Simulation summary

compound	symmetry	system	functional	remark	result	experiment
orthorhombic ZnNaHBr₂	Pmmm, No. 47	at 15 GPa	RPBE	-	theoretical minimum direct band gap 2.442 eV	-
cubic TiBaO₃	Pm-3m, No. 221	+1.6% biaxial strain in the (001) plane, other dimensions held	DFT (PBE)	-	average nearest-neighbor distance ⟨d_NN⟩ 2.199 Å; minimum distance from O to its nearest neighbors 2.015 Å; maximum first-shell O–neighbour separation r_max 2.047 Å	-
rhombohedral ordered Ga₀.₂Al₀.₈Sb	R3m, No. 160	-0.75% biaxial strain in the (0001) plane	DFT (PBE)	-	orientationally averaged effective hole mass (harmonic average) 0.119 m_e; elastic strain energy 1.206 meV per atom; mean in-plane normal stress in the tension-positive convention -0.842 GPa	-
wurtzite CdS	-	+1% biaxial strain in the (10-10) plane	DFT (PBEsol)	without LO-TO splitting	ω_max(Γ) 292 cm^-1	CdS (F-43m): highest zone-centre phonon = 246 cm⁻¹ (film, 4.1 nm, 100 K, in situ resonant Raman)
hexagonal MoSSe	P6₃mc, No. 186	-	PBE+D3(BJ)	without LO-TO splitting	ω_max(Γ) 437 cm^-1	MoSSe (Janus 2H-type monolayer, P3m1): highest zone-centre phonon = 441 cm⁻¹ (monolayer, 298 K, Raman)
T2-V₅B₂Si	-	+1% biaxial strain in the (001) plane	AM05	-	average volume per atom 11.1 A^3/atom	unstrained V5B2Si (I4/mcm): volume = 11.38 Å³/atom (diffraction)
rhombohedral NbCuO₃	R-3c, No. 167	-	MACE-MPA-0 (machine-learned potential)	-	elastic tensor component C44 66.50 GPa; ω_max(Γ) of the simulation cell 733.8 cm^-1; isotropic Poisson ratio (VRH) 0.362; polycrystalline longitudinal sound velocity 6.798 km s⁻¹; isotropic aggregate V_S 3.160 km s⁻¹; θ_D^el 468.3 K	-
trigonal Zn₂PI	P3m1, No. 156	-	HSE06@PBE	-	theoretical electronic band gap 1.77 eV	-